Calculated properties

We ran DFT-r2SCAN on Hf2Ta4C5 [C2/m] and found that its bulk modulus K is 259 GPa.

When Pd₆Ge₂Te [No. 189] is calculated with r2SCAN+rVV10, the bulk modulus K is 150 GPa.

When AgSbSe2 [Pnma] is calculated with r2SCAN+D4, the bulk modulus K is 34 GPa.

We ran DFT-r2SCAN on BaRh₂P₄ [No. 139] and found that its bulk modulus K is 119 GPa.

We ran r2SCAN+rVV10 on Cs₂GeCl₄ [No. 18] and found that its bulk modulus K is 13 GPa.

We ran DFT-r2SCAN on Sr₂PbHfSi₂O₁₀ [No. 2] and found that its bulk modulus K is 116 GPa.

When iron hemiboride [No. 189] is calculated with DFT-r2SCAN, the bulk modulus K is 210 GPa. Experimentally, Fe2B (I4/mcm) has a bulk modulus of 235 GPa (powder, X-ray diffraction in a diamond anvil cell).

We ran DFT-r2SCAN on Mn3Fe2Ge3 [P63/mcm] and found that its bulk modulus K is 113 GPa.

When RhIrP [No. 216] is calculated with DFT-r2SCAN, the bulk modulus K is 275 GPa.

We ran r2SCAN+U on V₂SiO₅ [No. 2] and found that its bulk modulus K is 161 GPa.

We ran r2SCAN+rVV10 on LiSrAs [No. 187] and found that its bulk modulus K is 42 GPa.

When Ti₇Pt₈ZnSi₈ [No. 216] is calculated with DFT-r2SCAN, the bulk modulus K is 175 GPa.

When Bi7Te8Se2Cl2 [R-3m] is calculated with r2SCAN+rVV10, the bulk modulus K is 26 GPa.

When MgHgZn₂Se₄ [No. 121] is calculated with r2SCAN+rVV10, the bulk modulus K is 59 GPa.

We ran DFT-r2SCAN on Rb₂Mg₅B₄N₈ [No. 15] and found that its bulk modulus K is 53 GPa.

When IrTaO₅ [No. 9] is calculated with DFT-r2SCAN, the bulk modulus K is 152 GPa.

We ran DFT-r2SCAN on Ga12BiAs11 [P3m1] and found that its bulk modulus K is 69 GPa.

When CsRh6Te2 [P4/mmm] is calculated with r2SCAN+rVV10, the bulk modulus K is 73 GPa.

When Pd₃Se₈ [No. 1] is calculated with DFT-r2SCAN, the bulk modulus K is 22 GPa.

When Pt2SnBi [P-6m2] is calculated with r2SCAN+rVV10, the bulk modulus K is 135 GPa.

We ran DFT-r2SCAN on PtCuZn₂ [No. 139] and found that its bulk modulus K is 165 GPa.

When MnVO₂ [No. 166] is calculated with r2SCAN+U, the bulk modulus K is 173 GPa.

We ran r2SCAN+rVV10 on CdBe₄Te₅ [No. 44] and found that its bulk modulus K is 56 GPa.

When Mg₇MnInGa₇Al₈O₃₂ [No. 1] is calculated with DFT-r2SCAN, the bulk modulus K is 202 GPa.

We ran DFT-r2SCAN on Li3Hf9N11 [P-3m1] and found that its bulk modulus K is 237 GPa.

When CaZn(CO₃)₂ [No. 118] is calculated with DFT-r2SCAN, the bulk modulus K is 67 GPa.

We ran DFT-r2SCAN on TiTa₂Co₂CuInSn₂ [No. 44] and found that its bulk modulus K is 153 GPa.

When Sc₄InN₅ [No. 166] is calculated with r2SCAN+rVV10, the bulk modulus K is 212 GPa.

We ran DFT-r2SCAN on NbMoC [No. 129] and found that its bulk modulus K is 274 GPa.

When YbMgHf2S6 [C2/m] is calculated with DFT-r2SCAN, the bulk modulus K is 49 GPa.

We ran DFT-r2SCAN on Sr3Ni2O6 [R-3c] and found that its bulk modulus K is 129 GPa.

We ran DFT (LDA) on AuAl [Pnma] and found that its bulk modulus K is 124 GPa.